DFT results

| Compound | Space group | Theory | Computed VBM–CBM gap [eV] | experiment |
|---|---|---|---|---|
| Y4MgO4S3 | R-3m | HSE06 | 4.17 | - |
| Ru2Se3S | P2_1 | r2SCAN+rVV10 | 0.51 | - |
| zircon-type yttrium arsenate | I4_1/amd | HSE06 | 6.11 | - |
| Nb3TeI7 | P63mc | r2SCAN+rVV10 | 0.68 | - |
| LiPdBe | P4mm | r2SCAN | 0.00 | - |
| NaCuSe | P4/nmm | r2SCANh | 1.23 | - |
| NaCuS | P4/nmm | HSE06 | 1.60 | - |
| sodium triniobate | Ibam | r2SCAN | 2.77 | - |
| pyrophyllite dehydroxylate (Al2Si4O11) | - | HSE06 | 6.13 | - |
| LiBO2 | P21 | r2SCANh | 6.93 | LiBO2 (P21/c): optical gap 7.56 eV (vacuum-UV transmission cutoff) |
| PbScSnF7 | P4/nmm | HSE06 | 1.17 | - |
| USeS | P4/nmm | r2SCAN | 0.31 | - |
| CsSr2Cl5 | Imm2 | HSE06 | 6.11 | - |
| LaBiO2Te | Cmcm | r2SCAN+rVV10 | 1.36 | - |
| sodium metasilicate | Cmc2_1 | HSE06 | 5.81 | - |
| Ba3MgSi2O8 | P-3m1 | r2SCAN | 5.55 | - |
| NaBH4S4 | I-4 | r2SCAN | 4.41 | - |
| SnSeS | P6_3mc | GW (G0W0@r2SCAN) | 1.65 | SnSeS (alloy, P-3m1): band gap 1.59 eV (nanostructure, diffuse reflectance) |
| half-Heusler LiCaAs | F-43m | HSE06 | 2.42 | - |
| VNiBe | Pnma | r2SCAN | 0.00 | - |
| HgSiO3 | Pnma | r2SCAN | 3.06 | - |
| Ba2CoMoO6 | Fm-3m | r2SCAN | 0.75 | - |
| Cu5BSe4 | I-42m | HSE06 | 0.91 | - |
| Li2CoSnO4 | P2/m | r2SCAN+U | 2.49 | - |
| Rb2CeI6 | P-3m1 | HSE06 | 1.65 | - |
| CdCl2-type NiCl2 | R-3m | HSE06 | 4.23 | band gap 4.7 eV (single crystal, 100 K, photoconductivity) |
| rock-salt NaCl | Fm-3m | evGW0 | 8.99 | band gap 8.4 eV (rocksalt, 80 K, direct, Γ15(3/2)-Γ1 interband threshold, optical absorption) |
| Mn6PtSn6 | Amm2 | r2SCAN+rVV10 | 0.00 | - |
| Cr7O12 | P1 | r2SCAN+U | 0.00 | - |
| EuPb | P4/mmm | r2SCAN+rVV10 | 0.00 | - |
| Cs2SnBr2Cl2 | I4/mmm | r2SCAN+rVV10 | 1.63 | - |
| ZrPtC | F-43m | HSE06 | 0.29 | - |